Calculated properties

crystal  space group  case  theory  remark  result  observed
KGeAsI2  P-6m2  at 1.5 GPa  PBE  -  lattice constant a 4.478 Å; c lattice constant 10.17 Å; ρ_calc 4.140 g/cm^3; average distance from each atom to its closest neighbor 2.877 Å; mean first-shell distance ⟨R⟩ for the I site 2.923 Å  -
CuAu-ordered GaInSb2  P-4m2  -  PBEsol  -  lattice constant a 4.459 Å; c lattice constant 6.346 Å; ρ_calc 5.634 g/cm^3; average distance from each atom to its closest neighbor 2.706 Å  -
Pt2NiAg2Cu7  Pmmm  under 12 GPa  PBEsol  -  lattice constant a 3.538 Å; unit-cell parameter b 3.725 Å; c lattice constant 11.00 Å; ρ_calc 12.71 g/cm^3; average distance from each atom to its closest neighbor 2.510 Å; minimum first-shell distance around Ag 2.522 Å  -
Ge2SbGaTe5  P3m1  -0.5% biaxial strain in the (0001) plane  rev-vdW-DF2  -  lattice constant a 4.174 Å; c lattice constant 16.81 Å; ρ_calc 6.382 g/cm^3; average distance from each atom to its closest neighbor 2.921 Å; minimum first-shell distance around Ga 2.779 Å; maximum distance from Ga to its first-shell neighbors 3.089 Å  -
ZrSnSe4  -  free-standing 2D crystal, uniaxial ΔL/L_0 = -1.2% along the in-plane direction orthogonal to a shortest lattice vector  PBE  -  lattice constant a 3.812 Å; unit-cell parameter b 6.694 Å; average distance from each atom to its closest neighbor 2.716 Å; out-of-plane distance between the outermost atoms 3.211 Å; minimum first-shell distance around Sn 2.727 Å; maximum distance from Sn to its first-shell neighbors 2.800 Å  -
AgGaTe2  I-42d  -  PBEsol  -  lattice constant a 6.271 Å; c lattice constant 12.14 Å; ρ_calc 6.024 g/cm^3; average distance from each atom to its closest neighbor 2.662 Å  a = 6.301, c = 11.96 Å (chalcopyrite, 298 K), density = 6.05 g/cm³ (chalcopyrite, X-ray)
Sc2InGaO6  R3  -  r2SCAN  -  lattice constant a 5.301 Å; c lattice constant 14.20 Å; ρ_calc 5.339 g/cm^3; average distance from each atom to its closest neighbor 2.028 Å; minimum first-shell distance around O 1.966 Å; maximum distance from O to its first-shell neighbors 2.290 Å  -
B1 yttrium nitride  -  -  PBEsol  -  lattice constant a 4.855 Å; ρ_calc 5.972 g/cm^3; average distance from each atom to its closest neighbor 2.428 Å; shortest Y nearest-neighbor distance 2.428 Å  a = 4.877 Å (NaCl type, 296 K), density = 5.887 g/cm³ (X-ray)
Tl4PbTe3  I4/mcm  -  r2SCAN  -  lattice constant a 8.961 Å; c lattice constant 13.31 Å; ρ_calc 8.747 g/cm^3; average distance from each atom to its closest neighbor 3.224 Å; minimum first-shell distance around Tl 3.190 Å; maximum distance from Tl to its first-shell neighbors 3.698 Å  a = 8.841, c = 13.056 Å (tetragonal, X-ray diffraction), density = 9.07 g/cm³ (tetragonal, experimental density)
InGaAl2Sb4  P-4m2  -  PBE  -  lattice constant a 4.467 Å; c lattice constant 12.66 Å; ρ_calc 4.768 g/cm^3; average distance from each atom to its closest neighbor 2.721 Å  -
Fe3O4 (iron(II,III) oxide)  Fd-3m  -  PBEsol  not the ground state  lattice constant a 8.048 Å; ρ_calc 5.899 g/cm^3; average distance from each atom to its closest neighbor 1.909 Å  a = 8.394 Å (spinel), density = 5.21 g/cm³ (given as specific gravity)
SrHfSb2Te2  P4mm  -  PBEsol  -  lattice constant a 4.225 Å; c lattice constant 9.279 Å; ρ_calc 7.668 g/cm^3; average distance from each atom to its closest neighbor 3.044 Å  -
InMnHfF7  Cmcm  -  PBE+U  -  lattice constant a 6.744 Å; unit-cell parameter b 11.10 Å; c lattice constant 8.341 Å  -
PbGe2SiSe5  Cm  -  PBE  -  lattice constant a 12.65 Å; unit-cell parameter b 5.779 Å; c lattice constant 9.029 Å; ρ_calc 5.450 g/cm^3; average distance from each atom to its closest neighbor 2.522 Å; lattice angle β of the conventional cell 134.3 °  -
Hf2Ti3CN4  R3m  (0001) biaxial strain, ε = -2%  PBE  -  lattice constant a 3.054 Å; c lattice constant 38.41 Å; ρ_calc 9.129 g/cm^3; average distance from each atom to its closest neighbor 2.163 Å; minimum first-shell distance around N 2.131 Å; maximum distance from N to its first-shell neighbors 2.265 Å  -
CdMn2Te3  P3m1  +1% strain applied along the [0001] axis  PBE  -  lattice constant a 4.174 Å; c lattice constant 20.36 Å; ρ_calc 6.544 g/cm^3; average distance from each atom to its closest neighbor 2.925 Å; minimum first-shell distance around Cd 3.030 Å; maximum distance from Cd to its first-shell neighbors 3.093 Å  -
Na2TiWO6  R3  -  PBE  -  lattice constant a 5.455 Å; c lattice constant 13.56 Å; ρ_calc 5.327 g/cm^3; average distance from each atom to its closest neighbor 1.975 Å; minimum first-shell distance around O 1.854 Å; maximum distance from O to its first-shell neighbors 2.034 Å  -
TiMoS3Se  P3m1  -  PBE+D3(BJ)  -  lattice constant a 3.255 Å; c lattice constant 11.95 Å; ρ_calc 4.830 g/cm^3; average distance from each atom to its closest neighbor 2.431 Å  -
Si6C4SnGe  P1  -  r2SCAN  -  lattice constant a 3.194 Å; unit-cell parameter b 5.659 Å; c lattice constant 9.226 Å; ρ_calc 4.122 g/cm^3; average distance from each atom to its closest neighbor 2.004 Å; minimum first-shell distance around Sn 2.473 Å  -
In8TeS3Se4  P3m1  -1% strain applied along the [1-100] axis  r2SCAN+D3(BJ)  -  lattice constant a 3.978 Å; c lattice constant 33.66 Å; ρ_calc 5.215 g/cm^3; average distance from each atom to its closest neighbor 2.619 Å; minimum first-shell distance around Se 2.633 Å; maximum distance from Se to its first-shell neighbors 2.640 Å  -
omega-phase niobium  -  -  PBEsol  -  lattice constant a 4.822 Å; c lattice constant 2.650 Å; ρ_calc 8.672 g/cm^3; average distance from each atom to its closest neighbor 2.650 Å; shortest Nb nearest-neighbor distance 2.650 Å  Nb (cubic, Im-3m): density = 8.57 g/cm³ (298 K)
Mo2GaC MAX phase  -  -  PBEsol  -  lattice constant a 3.036 Å; c lattice constant 13.07 Å; ρ_calc 8.713 g/cm^3; average distance from each atom to its closest neighbor 2.262 Å; minimum first-shell distance around Ga 2.740 Å; maximum distance from Ga to its first-shell neighbors 3.036 Å  a = 3.01, c = 13.18 Å (MAX phase), density = 8.79 g/cm³ (theoretical density from lattice parameters)
Mg2CdZn2O5  R3m  -2% strain applied along the [11-20] axis  PBE  -  lattice constant a 3.331 Å; c lattice constant 41.40 Å; ρ_calc 4.728 g/cm^3; average distance from each atom to its closest neighbor 2.005 Å; minimum first-shell distance around Cd 2.172 Å; maximum distance from Cd to its first-shell neighbors 2.230 Å  -
SnWN2Se2  P4mm  -  PBE+D3(BJ)  -  lattice constant a 3.784 Å; c lattice constant 7.555 Å; ρ_calc 7.499 g/cm^3; average distance from each atom to its closest neighbor 2.263 Å  -
AgFeInF6  P321  -  PBE+U  -  lattice constant a 9.619 Å; c lattice constant 5.033 Å  -
ZrTi7Co8  I4/mmm  -  PBE  -  lattice constant a 6.013 Å; c lattice constant 12.07 Å  -
Bi4Sb2Te5Se  P3m1  -  PBE+D3(BJ)  -  lattice constant a 4.346 Å; c lattice constant 23.55 Å; ρ_calc 7.745 g/cm^3; average distance from each atom to its closest neighbor 3.038 Å  -
HfO2 (hafnium oxide)  P4_2/nmc  (001) biaxial strain, ε = -2%  PBEsol  -  lattice constant a 3.481 Å; c lattice constant 5.180 Å; ρ_calc 11.14 g/cm^3; average distance from each atom to its closest neighbor 2.037 Å; minimum first-shell distance around O 2.037 Å; maximum distance from O to its first-shell neighbors 2.037 Å  unstrained HfO2 (tetragonal, P42/nmc): density = 10.01 g/cm³ (theoretical density)
HfSiC2  P63mc  at 10 GPa  PBEsol  -  lattice constant a 3.287 Å; c lattice constant 10.53 Å; ρ_calc 7.769 g/cm^3; average distance from each atom to its closest neighbor 1.914 Å; minimum first-shell distance around Si 1.826 Å; maximum distance from Si to its first-shell neighbors 1.960 Å  -
Lu2Ge2O5  P-3m1  under 4.5 GPa  PBE  -  lattice constant a 3.370 Å; average distance from each atom to its closest neighbor 2.250 Å; minimum first-shell distance around Ge 2.371 Å; maximum distance from Ge to its first-shell neighbors 2.396 Å  -
Cu4In3AlO8  P2/m  +1% strain applied along the [001] axis  r2SCAN  -  lattice constant a 5.547 Å; unit-cell parameter b 3.174 Å; c lattice constant 11.79 Å; ρ_calc 6.115 g/cm^3; average distance from each atom to its closest neighbor 1.914 Å; minimum first-shell distance around Cu 1.847 Å  -
Sr3ReH7  P6_3/mmc  -1.5% strain applied along the [0001] axis  PBEsol  -  lattice constant a 5.452 Å; c lattice constant 12.70 Å; ρ_calc 4.633 g/cm^3; average distance from each atom to its closest neighbor 2.022 Å; minimum first-shell distance around H 1.791 Å; maximum distance from H to its first-shell neighbors 2.381 Å  -